PBEsol gives the titanium niobium nitride Ti₃NbN in Pm3̄m, no. 221 a theoretical bandgap energy of 0.00 eV.
BEEF-vdW predicts that YTaN₂O in P4mm, no. 99 has an average electron effective mass of 0.32 mₑ.
r²SCAN gives CoAg4Al3 in Pm (on the lattice of CoAg4Cu3) a mean density of states in a window of roughly ±0.4 eV centred on EF of 0.352 states/eV per atom and a max. atomic spin moment ms of 1.260 Bohr magnetons.
vdW-DF3-opt1 gives TaSi₅CGe₅ in P3m1, no. 156 (remark: doubtful: it includes the strain energy of another functional's geometry) an E_form of 0.38 eV/atom.
r²SCAN gives KMnVF6 in P312 a net magnetic moment μ of 0.78 μB/atom.
In experiments on unstrained BiInO3 (Pna21), the volume is 13.99 Å³/atom (diffraction). PBEsol predicts that BiInO3 in Pna21 (+1.6% uniaxial strain along [010]) has a cell volume per atom of 14.1 Å3/atom.
PBEsol gives Ca₈Te₃SeCl₈ in C2/m, no. 12 an average electron effective mass of 0.69 mₑ.
PBEsol predicts that the sodium silver hafnium sulfide NaAg₃HfS₄ in P4̄3m, no. 215 has a Hill-averaged Poisson ratio of 0.341, a polycrystalline longitudinal sound velocity of 3.415 km s⁻¹, a polycrystalline shear wave velocity of 1.678 km s⁻¹, a θD from elastic constants of 193.9 K and a hole effective mass mh* harmonically averaged over directions of 0.710 mₑ.
PBEsol+D3(BJ) predicts that C6H2B2Cl2S4 in P-1 (at 2 GPa) (remark: doubtful) has a hole effective mass mh* harmonically averaged over directions of 0.891 mₑ.
PET-MAD-S 1.6 (machine-learned potential) gives Hf2IrPtCu2Al2 in Fmm2 an E_form of -0.66 eV/atom.
Measurements on La2Si2O7 (P-1) find a volume of 13.17 Å³/atom (diffraction). SevenNet-0 (machine-learned potential) predicts that La₂Si₂O₇ (lanthanum pyrosilicate) in P2₁, no. 4 has a cell volume per atom of 11.7 Å3/atom.
LDA gives BaSiBi₂ in Cmcm, no. 63 a theoretical bandgap energy of 0.00 eV.
MACE-MPA-0 (machine-learned potential) gives BAl₃P₃As in P3m1, no. 156 (remark: without LO-TO splitting) a top zone-centre optical mode of 519 cm-1.
PBEsol predicts that the sodium bismuth lead oxide NaBiPb₂O₆ in P4mm, no. 99 (remark: doubtful) has a hole effective mass mh* harmonically averaged over directions of 1.522 mₑ.
r²SCAN predicts that CuCoSb₂O₇ in C2, no. 5 (8 GPa) has a ρ of 6.384 g/cm^3, a mean distance to the closest neighbouring atom of 1.914 angstrom and a Sb-site bond length averaged over the 4 nearest neighbours of 1.951 angstrom.
PBEsol gives ordered HfSn₀.₅Ge₀.₅O₄ in Cmmm, no. 65 a bulk elastic modulus of 217 GPa.
r2SCAN-L gives the tantalum niobium molybdenum selenide Ta₂NbMoSe₈ in Pmm2, no. 25 a theoretical bandgap energy of 0.00 eV.
MS0 gives Ba2Ru2O7 in Fd-3m a mean density of states in a window of roughly ±0.4 eV centred on EF of 0.870 states/eV per atom.
optB88-vdW gives Pb₄Po₃Te in Pm3̄m, no. 221 an E_form of -0.32 eV/atom.
B3LYP predicts that ordered In₀.₄Al₀.₆P in R3m, no. 160 (ε_biax = +2% in the (0001) plane) has a theoretical smallest direct gap of 2.708 eV.
HSE06 predicts that TaVP₂O₁₀ in P4mm, no. 99 has a theoretical smallest direct gap of 3.232 eV and a 50th-percentile optical transition energy of 9.578 eV.
In experiments on NbTe2 (C2/m), the volume is 26.20 Å³/atom (diffraction). HSE06+D3(BJ) gives 2H-niobium(IV) telluride in P6₃/mmc, no. 194 a cell volume per atom of 24.5 Å3/atom.
TASK predicts that ordered Mg₀.₅Hg₀.₂₅Zn₀.₂₅S in Cm, no. 8 (ε_biax = +3% in the (010) plane) has a 50th-percentile optical transition energy of 7.904 eV.
As measured, unstrained TbCuAs2 (P4/nmm) has a volume of 18.83 Å³/atom (293 K, diffraction). SevenNet-l3i5 (machine-learned potential) predicts that TbCuAs2 in P4/nmm (+1.5% biaxial strain in the (001) plane) has a cell volume per atom of 19.2 Å3/atom.